Computed values

O1-NiO2 (space group P-3m1), +1.5% uniaxial strain along [1-100], other dimensions held | optPBE-vdW | energy difference ΔE with respect to the unstrained lattice 2.051 meV atom⁻¹ | uniaxial normal stress (compression negative) 4.695 GPa
Fr3LuF6 (space group I4/m, tetragonal) | BEEF-vdW (remark: doubtful) | hole effective mass m_h* harmonically averaged over directions 3.548 m0
B2NP (space group Pmn21, orthorhombic), P = 3 GPa | TASK | calculated energy gap 0.5 eV
MgZn5Te6 (space group P3m1, trigonal) | GW (G0W0@HSE06) | calculated energy gap 2.8 eV
InGa4P3As2 (space group R3m, rhombohedral), +1.5% [11-20] uniaxial strain | r²SCAN | frequency of the lowest Γ-point optical mode (negative values denote imaginary frequencies) 44.89 cm⁻¹
corundum-type vanadium trioxide (space group R-3c, rhombohedral) | r²SCAN | magnetization M 0.8 μB per atom
LiY2O3H (space group Immm) | PBEsol | hole effective mass m_h* harmonically averaged over directions 0.760 m0 | Hill shear modulus 108.7 GPa | VRH Young's modulus 264.6 GPa | VRH Poisson's ratio 0.217 | polycrystalline P-wave velocity 7.409 km s⁻¹
CsSbTe2 (space group R3m, rhombohedral) | HSE06 | calculated energy gap 1.1 eV
CuPd (space group P3m1), on the lattice of RhPd | r²SCAN | e-ph resistivity at 300 K (I ∥ ab) 4.642 μΩ-cm | phonon-induced electrical resistivity in the c direction at 300 K 5.851 μΩ-cm | dimensionless electron–phonon coupling λ_el-ph 0.174 | electron mean free path at 300 K 19.67 nm; vs observed: unstrained CuPd (Pm-3m): resistivity 5.48 μΩ cm (polycrystal, 295 K, resistometry)
IrCo2Al2Ga (space group I4/mmm, tetragonal) | PBEsol+SOC | N(E) within ~0.4 eV of E_F 0.425 states/eV per atom | maximum local spin moment 0.209 Bohr magnetons | max. abs. orbital moment on a single atom 0.012 Bohr magnetons
CaY2Au3 (space group P4/mmm) | PBEsol | N(E) within ~0.2 eV of E_F 0.666 states/eV per atom | polarization-averaged intraband plasma energy 5.158 eV | unscreened plasma energy in the basal plane 5.467 eV | Drude plasma frequency for light polarized along c 4.475 eV | ⟨ρλ⟩ (orientational average) 12.25 10⁻¹⁶ Ω m² | (ρλ)_ab 11.04 10⁻¹⁶ Ω m²
CdZn3Te3Se (space group Pmm2) | MACE-MPA-0 (machine-learned potential) | Hill shear modulus 18.57 GPa | VRH Young's modulus 48.70 GPa | maximum zone-centre vibrational frequency of the computational cell 183.5 cm⁻¹ | mixing energy relative to CdZn3Se4 and CdZn3Te4 in the Pmm2 structure 22.73 meV atom⁻¹ | VRH Poisson's ratio 0.311 | polycrystalline P-wave velocity 3.558 km s⁻¹